When the (110) surface of KNi6O12 (space group I4/m) is calculated with r2SCAN meta-GGA, the work function φ is 5.7 eV. We ran r2SCAN meta-GGA on NiAs-type MnSb(11-20) surface (space group P63/mmc, No. 194) and found that its work function φ is 4.5 eV. When tetragonal KFe4N4 (space group I4/m, No. 87) is calculated with r2SCAN meta-GGA, the heat of formation is -0.2 eV atom⁻¹. We ran r2SCAN meta-GGA on tetragonal CuO (space group P42/mmc, No. 131) and found that its maximum on-site magnetic moment is 0.58 Bohr magnetons, its magnetic polarization J is 0.00 T and its energy advantage of parallel spin alignment over the best alternative arrangement is -39 meV per magnetic atom. When CuO (monoclinic tenorite, AF1 collinear AFM phase, C2/c) is measured, the ordered moment is 0.68 μB (for Cu, neutron diffraction). When NaCu2Se2 (space group I4/mmm) is calculated with r2SCAN+rVV10, the heat of formation is -0.5 eV atom⁻¹. When tetragonal VAu5BeSb3 (space group P4/m, No. 83) is calculated with r2SCAN+rVV10, the theoretical VBM–CBM gap is 0.0 eV. We ran r2SCAN meta-GGA on Fe6H (space group C2/m) and found that its theoretical density is 7.67 g/cm3, its energy relative to competing phases is 17 meV/atom, its crystal binding energy relative to isolated atoms is 4.32 eV atom⁻¹ and its density of states at the Fermi level is 0.57 per eV per atom. When cubic Mn3NiC (space group Pm-3m, No. 221) is calculated with r2SCAN meta-GGA, the B0 is 128 GPa. We ran r2SCAN meta-GGA on orthorhombic Ni2NbSi (space group Pnma, No. 62) and found that its theoretical density is 7.79 g/cm3, its energy relative to competing phases is 99 meV/atom, its crystal binding energy relative to isolated atoms is 5.64 eV atom⁻¹ and its density of states at the Fermi level is 0.76 per eV per atom. We ran r2SCAN+rVV10 on triclinic Cs8O(N3)3(SeO4)F(100) surface (space group P1, No. 1) (remark: perhaps lowered by a distortion) and found that its surface energy is 0.2 J m-2. When monoclinic Li2ZnBe2O4 (space group Cm, No. 8) is calculated with r2SCAN meta-GGA, the theoretical VBM–CBM gap is 2.7 eV. When HgInSbTe (space group R3m) is calculated with r2SCAN+rVV10, the shear modulus of elasticity is 11 GPa and the Young's modulus E is 30 GPa.